Benchmark for Rb2MnP2S6 (P21/c)

Volume. Calculations give 27.42 Å³/atom with MACE-MPA-0 (machine-learned potential), 25.23 Å³/atom with r2SCAN+rVV10, 27.27 Å³/atom with HSE06, 26.31 Å³/atom with r²SCAN and 25.13 Å³/atom with PBEsol. In the lab it is 25.81 Å³/atom (293 K, diffraction).